When hexagonal germanium carbide (space group P6$_3$/mmc, No. 194) is calculated with GFN1-xTB (tight binding) (remark: doubtful: it relaxed to a cell whose proportions differ from the given one's by over 8%; without LO-TO splitting), the ω$_{max}$(Γ) is 808 1/cm. When trigonal Al$_2$ScN$_3$ (space group P3m1, No. 156) ([1$\bar{1}$00] axis strained uniaxially by +4.5%) is calculated with r²SCAN (remark: without LO-TO splitting), the ω$_{max}$(Γ) is 816 1/cm. We ran PET-MAD-S 1.6 (machine-learned potential) on rhombohedral In$_2$Ga$_3$SbAs$_4$ (space group R3m, No. 160) (remark: without LO-TO splitting) and found that its ω$_{max}$(Γ) is 264 1/cm. We ran PET-MAD-S 1.6 (machine-learned potential) on tetragonal Pb$_5$S$_2$Se$_2$Te (space group I4mm, No. 107) (remark: without LO-TO splitting) and found that its ω$_{max}$(Γ) is 212 1/cm. When orthorhombic NiCoB$_2$ (space group Pmn2$_1$, No. 31) is calculated with MACE-MPA-0 (machine-learned potential) (remark: without LO-TO splitting), the ω$_{max}$(Γ) is 679 1/cm. We ran LDA on trigonal titanium disulfide (space group P$\bar{3}$m1, No. 164) (-3% isotropic strain within the (0001) plane) (remark: without LO-TO splitting) and found that its ω$_{max}$(Γ) is 405 1/cm. We ran PET-OMAD-S (machine-learned potential) on AlB2-type hafnium diboride (space group P6/mmm, No. 191) (remark: without LO-TO splitting) and found that its ω$_{max}$(Γ) is 762 1/cm. When rhombohedral Li$_2$CaSi$_2$O$_6$ (space group R$\bar{3}$, No. 148) is calculated with MACE-MPA-0 (machine-learned potential) (remark: without LO-TO splitting), the ω$_{max}$(Γ) is 1035 1/cm. When Mg3Zn2O5 (space group R-3m) is calculated with MACE-MPA-0 (machine-learned potential) (remark: without LO-TO splitting), the ω$_{max}$(Γ) is 565 1/cm. As measured, CsBr (Pm-3m) at ambient pressure has a highest zone-centre phonon of 76.39 cm⁻¹ (measured phonon dispersion). We ran r²SCAN on CsCl-type cesium bromide (under 1.5 GPa pressure) (remark: without LO-TO splitting) and found that its ω$_{max}$(Γ) is 87 1/cm. Experimentally, Si0.5Ge0.5 (diamond-type random alloy, Fd-3m) has a highest zone-centre phonon of 490 cm⁻¹ (film, 300 K, Raman scattering). When rhombohedral SiGe (space group R3m, No. 160) (+1% biaxial strain parallel to (0001), zero out-of-plane strain) is calculated with PBE (remark: without LO-TO splitting), the ω$_{max}$(Γ) is 436 1/cm. We ran PBE on rhombohedral ZnHgTe$_2$ (space group R3m, No. 160) (+2% isotropic strain within the (0001) plane) (remark: without LO-TO splitting) and found that its ω$_{max}$(Γ) is 163 1/cm. In experiments on Si (Fd-3m), the highest zone-centre phonon is 520 cm⁻¹ (Raman scattering). When diamond cubic silicon is calculated with PBEsol (remark: without LO-TO splitting), the ω$_{max}$(Γ) is 509 1/cm. When a sheet of BAs is calculated with PBE (remark: without LO-TO splitting), the ω$_{max}$(Γ) is 818 1/cm. When Ga4P3As (space group Amm2) is calculated with PBEsol (remark: without LO-TO splitting), the ω$_{max}$(Γ) is 356 1/cm. When 1T-zirconium ditelluride is calculated with LDA (remark: without LO-TO splitting), the ω$_{max}$(Γ) is 226 1/cm. When tetragonal In$_4$PAs$_2$Sb (space group I$\bar{4}$2m, No. 121) is calculated with r²SCAN (remark: without LO-TO splitting), the ω$_{max}$(Γ) is 309 1/cm. When tetragonal GaAl$_4$As$_5$ (space group I$\bar{4}$, No. 82) is calculated with PET-OMAD-S+D3(BJ) (machine-learned potential) (remark: without LO-TO splitting), the ω$_{max}$(Γ) is 362 1/cm. We ran PET-OMat-S+D3(BJ) (machine-learned potential) on monoclinic HfSSe (space group P2/m, No. 10) (remark: without LO-TO splitting) and found that its ω$_{max}$(Γ) is 314 1/cm. We ran PET-OMat-S (machine-learned potential) on Al2PSb (space group R3m) (on the lattice of Al2AsSb) (remark: without LO-TO splitting) and found that its ω$_{max}$(Γ) is 379 1/cm. We ran PET-MAD-S 1.6 (machine-learned potential) on monoclinic B$_8$N$_7$P (space group Cm, No. 8) (remark: without LO-TO splitting) and found that its ω$_{max}$(Γ) is 1185 1/cm. We ran PET-OMAD-S (machine-learned potential) on a sheet of GeSnS$_4$ (lattice fixed to that of GeSnSe$_4$) (remark: without LO-TO splitting) and found that its ω$_{max}$(Γ) is 345 1/cm. When cubic SnGe (space group F$\bar{4}$3m, No. 216) (under 4.5 GPa pressure) is calculated with GFN1-xTB (tight binding) (remark: without LO-TO splitting), the ω$_{max}$(Γ) is 253 1/cm. When hexagonal CoAgCu$_2$ (space group P6/mmm, No. 191) is calculated with MACE-MPA-0 (machine-learned potential) (remark: without LO-TO splitting), the ω$_{max}$(Γ) is 310 1/cm. We ran SevenNet-l3i5 (machine-learned potential) on tetragonal Ca$_2$TaSnO$_6$ (space group P4/mmm, No. 123) (remark: without LO-TO splitting) and found that its ω$_{max}$(Γ) is 646 1/cm. When tetragonal silver(II) oxide (space group P4$_2$/mmc, No. 131) is calculated with PET-OMAD-S (machine-learned potential) (remark: without LO-TO splitting), the ω$_{max}$(Γ) is 484 1/cm. When orthorhombic BaPbZrSnO$_6$ (space group Pmmm, No. 47) is calculated with MACE-MPA-0 (machine-learned potential) (remark: without LO-TO splitting), the ω$_{max}$(Γ) is 716 1/cm. We ran Stillinger-Weber (force field) on trigonal CdZnS$_2$ (space group P3m1, No. 156) (remark: without LO-TO splitting) and found that its ω$_{max}$(Γ) is 448 1/cm. When orthorhombic GaAl$_2$P$_2$As (space group Imm2, No. 44) is calculated with PBEsol (remark: without LO-TO splitting), the ω$_{max}$(Γ) is 433 1/cm. When rhombohedral copper antimony ditelluride (space group R3m, No. 160) is calculated with PET-OMAD-S (machine-learned potential) (remark: without LO-TO splitting), the ω$_{max}$(Γ) is 214 1/cm. We ran PET-OMat-S (machine-learned potential) on orthorhombic TaMoCo$_2$ (space group Cmmm, No. 65) (remark: without LO-TO splitting) and found that its ω$_{max}$(Γ) is 242 1/cm. We ran PBEsol on cubic Zr$_3$Sn (space group Fm$\bar{3}$m, No. 225) ([111] axis strained uniaxially by +3%) (remark: without LO-TO splitting) and found that its ω$_{max}$(Γ) is 188 1/cm.